Formula	Space group	System	Method	Remark	Result	observed
ordered chalcopyrite ZnSnP2	-	Nb incorporated on the Sn sublattice (Nb_{Sn}), 1 of 8 replaced	DD-r2SCANH	doubtful	computed max. energy gap near EF 0.481 eV	undoped ZnSnP2 (chalcopyrite, I-42d): band gap = 1.64 eV (photoelectrochemical measurement)
ordered Mg0.75Cd0.25O	Cmmm, no. 65	N incorporated on the O sublattice (N_{O}) (next to 1 Cd and 5 Mg), 1 of 16 replaced	hybrid DFT (HSE06)	-	computed max. energy gap near EF 1.784 eV; computed HOMO-LUMO gap 1.784 eV; M_tot per cell 1 Bohr magnetons; largest local spin magnetic moment μ_spin 0.620 Bohr magnetons	-
Hg3ZrSe2Cl6	P21/c, no. 14	Cd incorporated on the Hg sublattice (Cd_{Hg}) (site 1 of 2), 1 of 6 replaced	rMS-RPBEl	-	computed max. energy gap near EF 2.781 eV; computed HOMO-LUMO gap 2.781 eV	-
tetragonal Sr2NiWO6	-	Zn incorporated on the Ni sublattice (Zn_{Ni}), 1 of 4 replaced	DFT (r2SCAN)	-	computed max. energy gap near EF 2.279 eV; computed HOMO-LUMO gap 2.279 eV	Sr2NiWO6 (I4/m): optical gap = 3.17 eV (from a Tauc plot for direct transitions, at room temperature, by diffuse reflectance, on a powder)